Computed values

MgCdS2 (R3m), at 300 K; r2SCAN meta-GGA; 100 × F$_{cubic}$/F$_{harmonic}$ at classical thermal displacements 22; 4ph percentage of the scattering rate of heat-carrying modes 16; percentage contribution of tunneling to thermal conductivity 1
KCu$_{3}$Te$_{2}$ (C2/m, #12), holes in the valence band; HSE06+SOC; Seebeck coefficient at 300 K and a carrier concentration of 1e+18 cm⁻³ 512 μV/K; Seebeck coefficient at 300 K and a carrier concentration of 1e+19 cm⁻³ 316 μV/K; Seebeck coefficient at 300 K and a carrier concentration of 1e+20 cm⁻³ 132 μV/K; Seebeck coefficient at 300 K and a carrier concentration of 1e+21 cm⁻³ 21 μV/K
K5Li2EuF10 (Pnma), at 300 K; r2SCAN meta-GGA; 100 × F$_{cubic}$/F$_{harmonic}$ at classical thermal displacements 24; 4ph percentage of the scattering rate of heat-carrying modes 11; percentage contribution of tunneling to thermal conductivity 48
NaAs (P2$_{1}$2$_{1}$2$_{1}$, #19); r2SCAN meta-GGA; electron Fröhlich parameter α$_{e}$ 0.910; electron polaron binding energy 15 meV; electron polaron effective mass 0.41 mₑ; hole–LO-phonon Fröhlich coupling α$_{h}$ 1.20; h⁺ polaron binding energy 20 meV; hole polaron effective mass 0.86 mₑ
barium metaniobate (BaNb$_{2}$O$_{6}$) (Pmma, #51), free carriers (electrons); HSE06+SOC; Seebeck coefficient at 300 K and a carrier concentration of 1e+18 cm⁻³ -558 μV/K; Seebeck coefficient at 300 K and a carrier concentration of 1e+19 cm⁻³ -360 μV/K; Seebeck coefficient at 300 K and a carrier concentration of 1e+20 cm⁻³ -167 μV/K; Seebeck coefficient at 300 K and a carrier concentration of 1e+21 cm⁻³ -32 μV/K
PdAlCr$_{4}$S$_{8}$ (I$\bar{4}$m2, #119); r2SCAN and PBEsol+U; highest electromechanical coupling k² in the thickness-shear mode 0.5 %; maximum effective transverse piezoelectric coefficient e$_{31}$,f 0.20 C m⁻²; (e$_{31}$,f²/ε)_max 0.32 GPa
bismuth zinc titanate (Bi$_{2}$ZnTiO$_{6}$) (Cm, #8), holes in the valence band; r2SCAN+SOC; Seebeck coefficient at 300 K and a carrier concentration of 1e+18 cm⁻³ 559 μV/K; Seebeck coefficient at 300 K and a carrier concentration of 1e+19 cm⁻³ 361 μV/K; Seebeck coefficient at 300 K and a carrier concentration of 1e+20 cm⁻³ 164 μV/K; Seebeck coefficient at 300 K and a carrier concentration of 1e+21 cm⁻³ 26 μV/K
BaSrAg$_{2}$P$_{2}$ (P$\bar{3}$m1, #164), holes in the valence band; r2SCAN+SOC (remark: The undoped crystal's own electrons and holes change the coefficient by 10 μV/K or more up to 10¹⁹ per cm³ at 600 K and up to 10¹⁹ at 900 K, and the second set's often at heavier doping and lower temperature too. Those values hang on the gap, and on giving electrons and holes the same relaxation time. r2SCAN usually makes a gap too narrow. HSE06 gives these bands a gap of 0.72 eV); maximum S²σ/τ at 300 K 5.3 ×10¹⁰ W/(m K² s); maximum S²σ/τ at 600 K 14 ×10¹⁰ W/(m K² s); maximum S²σ/τ at 900 K 24 ×10¹⁰ W/(m K² s)
ZnRhF7 (Imma); r2SCAN meta-GGA; rms vibrational amplitude of Zn in the a direction at 298 K 0.085 Å; b-axis RMS displacement of Zn at 298 K 0.109 Å; square root of the c-axis mean-square displacement (MSD) of Zn at 298 K 0.149 Å; rms vibrational amplitude of Rh in the a direction at 298 K 0.108 Å; b-axis RMS displacement of Rh at 298 K 0.116 Å; square root of the c-axis mean-square displacement (MSD) of Rh at 298 K 0.140 Å
PtGeSe (Pca2$_{1}$, #29); r2SCAN meta-GGA; fixed-lattice dE_CBM/dT at 300 K -0.09 meV/K; ZPR_c at fixed lattice constants -13 meV; conduction band edge shift at 300 K (fixed lattice) -33 meV
LaZn$_{3}$N$_{3}$ (P6$_{3}$/mmc, #194); r2SCAN meta-GGA; phonon cut-off frequency ν$_{max}$ 663 cm⁻¹; mean phonon frequency 271 cm⁻¹; Θ$_{D}$ from the first moment of the phonon DOS 520 K; widest phononic band gap 52 cm⁻¹; zero-point vibrational energy (ZPVE) 50.4 meV/atom; specific isochoric heat capacity c$_{v}$ at T = 298 K 0.391 J g⁻¹ K⁻¹
hafnium titanate (HfTiO$_{4}$) (I$\bar{4}$m2, #119); r2SCAN meta-GGA; E above hull 46 meV/atom; cohesive energy (E$_{coh}$) 7.25 eV atom⁻¹; mass density 6.33 g/cc; formation energy with SOC -3.517 eV atom⁻¹ [experimental value: HfTiO4 (Pbcn): density = 7.21 g/cm³; HfTiO4 (orthorhombic alpha-PbO2 type, disordered, Pbcn): formation enthalpy = -2034 kJ/mol (powder, 298 K, oxide-melt solution calorimetry with tabulated oxide enthalpies)]
CaLu$_{2}$O$_{4}$ (Cmcm, #63), T = 600 K; r2SCAN meta-GGA; cutoff frequency for 50% of the phonon heat transport 71 cm⁻¹; cutoff frequency for 90% of the phonon heat transport 227 cm⁻¹
Li8SiO6 (P63cm); r2SCAN meta-GGA; highest electromechanical coupling k² in the thickness-shear mode 0.1 %; maximum effective transverse piezoelectric coefficient e$_{31}$,f 0.07 C m⁻²; (e$_{31}$,f²/ε)_max 0.07 GPa
HfVO$_{4}$ (P2/c, #13); r2SCAN+U; percent change in lattice parameter a per 1% change in volume 0.27; percent change in lattice parameter b per 1% change in volume 0.48; axial strain ε$_{c}$ (%) at a volume strain of 1% 0.24
melilite-type dibarium magnesium disilicate; r2SCAN meta-GGA; percent change in lattice parameter a per 1% change in volume 0.32; axial strain ε$_{c}$ (%) at a volume strain of 1% 0.36
HoWB$_{4}$ (Pbam, #55), T = 600 K; r2SCAN meta-GGA; κ$_{ph}$ 15 W/(m K); monoisotopic lattice thermal conductivity 16 W/(m K); κ$_{lat}$ (grain size 100 nm) 8.0 W/(m K); lattice thermal diffusivity 4.3 mm²/s; isochoric heat capacity per unit volume 3.49 MJ/(m³ K); heat-capacity-weighted anharmonic linewidth (% of frequency) 0.94
silver orthosilicate (Ag$_{4}$SiO$_{4}$) (P4$_{2}$/n, #86); HSE06+SOC; undoped conductivity σ along lattice vector a divided by scattering time τ at 900 K 7.9e-05 ×10¹⁸ per Ω m s; intrinsic electrical conductivity in the c direction divided by the relaxation time at 900 K 5.4e-05 ×10¹⁸ per Ω m s
trigonal lanthanum(III) fluoride; r2SCAN meta-GGA; E above hull 0.0 meV/atom; cohesive energy (E$_{coh}$) 6.15 eV atom⁻¹; mass density 5.94 g/cc [experimental value: cohesive energy = 6.13 eV per atom (heats of formation), density = 5.9 g/cm³ (293 K)]
Ba2InSbS5 (Cmc21); HSE06 hybrid DFT; ε$_{∞}$ 6.23; index of refraction 2.50; optical anisotropy Δn 0.295; R (below E$_{g}$) 0.183; α$_{e}$ 36.6 Å³ per formula unit
iron orthotantalate (FeTaO$_{4}$) (P2/c, #13); r2SCAN+U; phonon contribution to the Helmholtz free energy (T = 50 K) 70 meV/atom; phonon contribution to the Helmholtz free energy (T = 100 K) 69 meV/atom; phonon contribution to the Helmholtz free energy (T = 200 K) 61 meV/atom; phonon contribution to the Helmholtz free energy (T = 298 K) 46 meV/atom; phonon contribution to the Helmholtz free energy (T = 600 K) -34 meV/atom; phonon contribution to the Helmholtz free energy (T = 1000 K) -197 meV/atom
SrHfSi3O9 (P-6c2), electrons; HSE06+SOC; maximum S²σ/τ at 300 K 2.9 ×10¹⁰ W/(m K² s); maximum S²σ/τ at 600 K 7.8 ×10¹⁰ W/(m K² s); maximum S²σ/τ at 900 K 14 ×10¹⁰ W/(m K² s)
paramelaconite (Cu$_{4}$O$_{3}$), T = 600 K; r2SCAN meta-GGA; κ$_{ph}$ 6.6 W/(m K); monoisotopic lattice thermal conductivity 6.7 W/(m K); κ$_{lat}$ (grain size 100 nm) 5.1 W/(m K); lattice thermal diffusivity 2.0 mm²/s; isochoric heat capacity per unit volume 3.29 MJ/(m³ K); heat-capacity-weighted anharmonic linewidth (% of frequency) 2.9
GaAl2Sb3 (Cc); r2SCAN+rVV10 and r2SCAN (remark: signs depend on the cell's orientation); piezoelectric charge coefficient d31 0.9 pC/N; piezoelectric charge coefficient d32 0.9 pC/N; piezoelectric charge coefficient d33 -1.7 pC/N; piezoelectric charge coefficient d35 -0.1 pC/N
MgCrVS$_{4}$ (Imma, #74); r2SCAN meta-GGA; average phonon frequency of the Mg atoms 262 cm⁻¹; average phonon frequency of the Cr atoms 230 cm⁻¹; average phonon frequency of the V atoms 195 cm⁻¹; average phonon frequency of the S atoms 255 cm⁻¹
ferroelectric orthorhombic hafnium(IV) oxide, free carriers (electrons); r2SCAN+SOC; Seebeck coefficient at 600 K and a carrier concentration of 1e+18 cm⁻³ -776 μV/K; Seebeck coefficient at 600 K and a carrier concentration of 1e+19 cm⁻³ -578 μV/K; Seebeck coefficient at 600 K and a carrier concentration of 1e+20 cm⁻³ -380 μV/K; Seebeck coefficient at 600 K and a carrier concentration of 1e+21 cm⁻³ -193 μV/K
forsterite (dimagnesium silicate); r2SCAN meta-GGA; 1D RMS atomic displacement (O, 0 K) 5.2 pm; 1D RMS atomic displacement (O, 300 K) 7.0 pm; 1D RMS atomic displacement (Mg, 0 K) 5.0 pm; 1D RMS atomic displacement (Mg, 300 K) 7.1 pm; 1D RMS atomic displacement (Si, 0 K) 4.0 pm; 1D RMS atomic displacement (Si, 300 K) 5.8 pm
Zn$_{2}$NBr (Pna2$_{1}$, #33); r2SCAN meta-GGA; electron Fröhlich parameter α$_{e}$ 2.08; electron polaron binding energy 42 meV; electron polaron effective mass 0.35 mₑ; hole–LO-phonon Fröhlich coupling α$_{h}$ 5.79; mean polar LO phonon energy 20 meV
Mn3PtS8 (R-3m), at 300 K; r2SCAN+rVV10; κ-weighted median phonon group velocity for transport along the most conductive direction 2.4 km/s; κ-weighted median phonon lifetime for transport along the most conductive direction 37 ps
Be$_{2}$SnSiAs$_{4}$ (I$\bar{4}$, #82); r2SCAN meta-GGA (remark: signs depend on the cell's orientation); ionic Pockels coefficient r63 0.07 pm/V; ionic Pockels coefficient r41 0.47 pm/V; ionic Pockels coefficient r51 -0.03 pm/V; ionic Pockels coefficient r13 -0.13 pm/V
La2Hf2O5S2 (I4/mmm), at 300 K; r2SCAN meta-GGA; median group velocity v$_{g}$ of the heat carriers in the most thermally resistive direction 2.0 km/s; median relaxation time τ of the heat carriers in the most thermally resistive direction 50 ps
LaMoN$_{3}$ (R3c, #161), free carriers (electrons); r2SCAN+SOC (remark: The undoped crystal's own electrons and holes change the coefficient by 10 μV/K or more up to 10¹⁸ per cm³ at 900 K, and the second set's often at heavier doping and lower temperature too. Those values hang on the gap, and on giving electrons and holes the same relaxation time. r2SCAN usually makes a gap too narrow. HSE06 gives these bands a gap of 1.91 eV); Seebeck coefficient at 600 K and a carrier concentration of 1e+18 cm⁻³ -735 μV/K; Seebeck coefficient at 600 K and a carrier concentration of 1e+19 cm⁻³ -537 μV/K; Seebeck coefficient at 600 K and a carrier concentration of 1e+20 cm⁻³ -340 μV/K; Seebeck coefficient at 600 K and a carrier concentration of 1e+21 cm⁻³ -162 μV/K